Calculated properties

HSE06 run on RuCo2Ni [P-6m2], (11-20) surface, t_film = 5.1 Å finished: net magnetization = 1.72 μB/atom
HSE06 run on Zr2Si [I4/mcm], Cr_Zr defect, Cr doping level: 6.25% finished: D(E) averaged from about 0.4 eV below to about 0.4 eV above EF = 0.404 states/eV per atom, electron spin polarization in an energy window around EF = 9.94 %, net magnetic moment of the simulation cell (spin only) = 1.314 μ_B, largest local spin magnetic moment μ_spin = 3.664 μ_B
LDA run on Pb2CdO2I2 [C2/m], ultrathin sheet, 1-layer (remark: doubtful: it includes the strain energy of another functional's geometry) finished: heat of formation = -1.15 eV per atom
r²SCAN+rVV10 run on BaCaPb [P4/nmm] finished: CBM effective mass = 0.16 m₀
PET-OMat-S (machine-learned potential) run on tetragonal GeO2 finished: volume per atom = 9.8 Å³ per atom [lab value: volume = 9.26 Å³/atom (diffraction)]
r²SCAN run on TiTaIr2Co4 [Pmm2], neutral Co vacancy (site 1 of 4), 32-atom cell finished: average nearest-neighbor outward relaxation at the defect site = -0.007 Å, largest displacement magnitude among host-lattice atoms = 0.088 Å
vdW-DF3-opt2 run on Pb7S6Te [R-3m], Bi_Pb defect (site 1 of 4), Bi doping level: 14.3% finished: computed largest eigenvalue gap in the neighborhood of the Fermi level = 0.352 eV, computed HOMO-LUMO gap = 0.000 eV
v2-sregTM run on Ga2AsSb [P21], (100) surface, t_film = 11.4 Å finished: vacuum work function = 4.50 eV
r²SCAN+rVV10 run on HfTiMo2N4 [C2/m] finished: volume per atom = 10.4 Å³ per atom
DD-RSH-CAM run on chalcopyrite ZnSiAs2 finished: computed largest eigenvalue gap in the neighborhood of the Fermi level = 1.809 eV, computed HOMO-LUMO gap = 1.809 eV [lab value: band gap = 1.74 eV (experimental pseudodirect gap quoted from Landolt-Börnstein)]
vdW-DF3-opt2 run on BaNiSb [P213], (001) surface, t_film = 13.6 Å finished: vacuum work function = 3.31 eV
rev-vdW-DF2 run on Hf2TiRh2NiAl3 [Amm2], neutral Al-on-Rh antisite, 27-atom cell, from the pure elements (remark: doubtful: it includes the strain energy of another functional's geometry) finished: formation energy = 1.32 eV